Computed values

Within DFT (r2SCAN), CaGa2O4 (Pna21) (at 600 K) is found to have a frequency below which heat is carried in 100 nm grains (50%) of 49 cm-1 and a frequency below which heat is carried in 100 nm grains (90%) of 204 cm-1. KLaP2S6 (P21/c) was studied in DFT (r2SCAN), where its mean phonon frequency (K) equals 101 cm-1, its mean phonon frequency (La) equals 99 cm-1, its mean phonon frequency (P) equals 418 cm-1 and its mean phonon frequency (S) equals 235 cm-1. Within r2SCAN+U, LuMoO4 (C2/c) (at 300 K) is found to have a cubic forces at classical thermal displacements percent of harmonic of 15, a four phonon percent of heat carrying phonons scattering of 4 and a tunnelling percent of conductivity of 5. N-type carriers in Zr2TiPd4As4 (Pm) was studied in r2SCAN + spin-orbit coupling (remark: The undoped crystal's own electrons and holes change the coefficient by 10 μV/K or more up to 10²¹ per cm³ at 300 K, up to 10²¹ at 600 K and up to 10²¹ at 900 K, and the second set's often at heavier doping and lower temperature too. Those values, of which some even have their sign reversed, hang on the overlap, and on giving electrons and holes the same relaxation time. r2SCAN can close a real gap. HSE06 gives these bands no gap), where its Seebeck coefficient at 900 K (doping 1e+18 per cm³) equals 6 μV/K, its Seebeck coefficient at 900 K (doping 1e+19 per cm³) equals 6 μV/K, its Seebeck coefficient at 900 K (doping 1e+20 per cm³) equals 3 μV/K and its Seebeck coefficient at 900 K (doping 1e+21 per cm³) equals -20 μV/K. La2Hf2O7 (lanthanum hafnium oxide) (Cmc21) was studied in DFT (r2SCAN) (remark: signs depend on the cell's orientation), where its Pockels coefficient (r13) equals 3.20 pm/V, its Pockels coefficient (r23) equals 2.71 pm/V, its Pockels coefficient (r33) equals 0.50 pm/V, its Pockels coefficient (r42) equals 0.49 pm/V and its Pockels coefficient (r51) equals -0.02 pm/V. Within r2SCAN+U, Mn3WO6 (R3) (at 300 K) is found to have a lattice thermal conductivity of 3.5 W/(m K), an isotopically pure lattice thermal conductivity of 3.5 W/(m K), a lattice thermal conductivity in 100 nm grains of 2.5 W/(m K), a lattice thermal diffusivity of 1.2 mm²/s, an isochoric heat capacity of 2.86 MJ/(m³ K) and a heat capacity weighted anharmonic linewidth percent of frequency of 3.7. SrNiSn3 (I4mm) was studied in DFT (r2SCAN), where its vibrational free energy (50 K) equals 21 meV/atom, its vibrational free energy (100 K) equals 15 meV/atom, its vibrational free energy (200 K) equals -12 meV/atom, its vibrational free energy (298 K) equals -50 meV/atom, its vibrational free energy (600 K) equals -210 meV/atom and its vibrational free energy (1000 K) equals -483 meV/atom. Within r2SCAN+U, SrFeF4 (I4/mcm) is found to have a rms displacement along one axis at 0 K (Sr) of 0.041 Å, a rms displacement along one axis at 0 K (Fe) of 0.051 Å and a rms displacement along one axis at 0 K (F) of 0.069 Å. AlCl3 (aluminium chloride) (C2/m) (temperature: 600 K) was studied in r2SCAN+rVV10, where its lattice thermal conductivity within one 100 nm grain (a) equals 3.9 W/(m K), its lattice thermal conductivity within one 100 nm grain (b) equals 3.9 W/(m K) and its lattice thermal conductivity within one 100 nm grain (c) equals 0.89 W/(m K). Within hybrid DFT (HSE06), ZnBeSe2 (Cm) is found to have an electronic permittivity of 5.78, a refractive index of 2.40, a birefringence of 0.038, a reflectance below the gap of 0.170 and an electronic polarisability of 11.7 Å³ per formula unit. Within r2SCAN and r2SCAN+rVV10, 3R-molybdenum sulfide selenide (R3m) (remark: signs depend on the cell's orientation) is found to have an electrons' part of the Pockels coefficient (r33) of -3.17 pm/V, an electrons' part of the Pockels coefficient (r22) of 0.02 pm/V, an electrons' part of the Pockels coefficient (r13) of 0.02 pm/V and an electrons' part of the Pockels coefficient (r51) of 0.04 pm/V. Ni2Pd (I4/mmm) was studied in DFT-PBEsol, where its resistivity at 300 K (a) equals 2.7 μΩ cm and its resistivity at 300 K (c) equals 3.1 μΩ cm. Within r2SCAN+rVV10, Rb6IBr5 (C2/m) is found to have a mean phonon frequency (Rb) of 72 cm-1, a mean phonon frequency (I) of 61 cm-1 and a mean phonon frequency (Br) of 72 cm-1. CaRe3(OH)3S4·3H2O (P-3) was studied in r2SCAN+rVV10, where its rms displacement at 298 K (H, c) equals 0.193 Å, its rms displacement at 298 K (H, perpendicular to c) equals 0.195 Å, its rms displacement at 298 K (S, c) equals 0.102 Å and its rms displacement at 298 K (S, perpendicular to c) equals 0.101 Å. Within r2SCAN+rVV10, CdZn2Te3 (Cc) is found to have a highest phonon frequency of 200 cm-1, a highest longitudinal phonon frequency at gamma of 200 cm-1, a mean phonon frequency of 119 cm-1, a Debye temperature of the mean phonon frequency of 228 K, a widest phonon gap of 8 cm-1 and a zero point energy of 22.1 meV/atom. Within DFT (r2SCAN), Bi2OS2 (Cmc21) (at 300 K) is found to have a cubic forces at classical thermal displacements percent of harmonic of 18, a four phonon percent of heat carrying phonons scattering of 12 and a tunnelling percent of conductivity of 22. Within DFT (r2SCAN), Ru2ZrSi (Fm-3m) (remark: without LO-TO splitting) is found to have a highest zone-center phonon of 261 cm-1. Holes in SrP3 (C2/m) was studied in HSE06 + spin-orbit coupling, where its Seebeck coefficient at 900 K (doping 1e+18 per cm³) equals 15 μV/K, its Seebeck coefficient at 900 K (doping 1e+19 per cm³) equals 251 μV/K, its Seebeck coefficient at 900 K (doping 1e+20 per cm³) equals 197 μV/K and its Seebeck coefficient at 900 K (doping 1e+21 per cm³) equals 48 μV/K. Li2Si2O5 (lithium disilicate) (Pbcn) was studied in DFT (r2SCAN), where its nearest neighbours (Si–O) equals 1.58 Å and its nearest neighbours (Li–O) equals 1.92 Å. Hole transport in Y3In3ZrSe8 (R-3m) was studied in r2SCAN + spin-orbit coupling (remark: The undoped crystal's own electrons and holes change the coefficient by 10 μV/K or more up to 10¹⁸ per cm³ at 300 K, up to 10¹⁹ at 600 K and up to 10¹⁹ at 900 K, and the second set's often at heavier doping and lower temperature too. Those values hang on the gap, and on giving electrons and holes the same relaxation time. r2SCAN usually makes a gap too narrow. HSE06 gives these bands a gap of 0.48 eV), where its Seebeck coefficient at 300 K (doping 1e+18 per cm³) equals 307 μV/K, its Seebeck coefficient at 300 K (doping 1e+19 per cm³) equals 143 μV/K and its Seebeck coefficient at 300 K (doping 1e+20 per cm³) equals 40 μV/K. Zr2Se3S (Pmn21) (temperature: 300 K) was studied in r2SCAN+rVV10, where its frequency below which heat is carried in 100 nm grains (50%) equals 58 cm-1 and its frequency below which heat is carried in 100 nm grains (90%) equals 125 cm-1. PbAl(OH)2F3 (P-1) was studied in hybrid DFT (HSE06), where its electronic permittivity equals 2.77, its refractive index equals 1.66, its birefringence equals 0.042, its reflectance below the gap equals 0.062 and its electronic polarisability equals 8.58 Å³ per formula unit. In experiments on it, the refractive index is 1.682 (at 589 nm, middle principal value, optical mineralogy). Cu3In3O8 (P21/c) (at 300 K) was studied in DFT (r2SCAN), where its lattice thermal conductivity (a) equals 9.4 W/(m K), its lattice thermal conductivity (b) equals 7.5 W/(m K) and its lattice thermal conductivity (c) equals 7.5 W/(m K). N-type carriers in Sr3Ca3SnS8 (R-3m) was studied in HSE06 + spin-orbit coupling, where its Seebeck coefficient at 900 K (doping 1e+18 per cm³) equals -516 μV/K, its Seebeck coefficient at 900 K (doping 1e+19 per cm³) equals -320 μV/K and its Seebeck coefficient at 900 K (doping 1e+20 per cm³) equals -143 μV/K.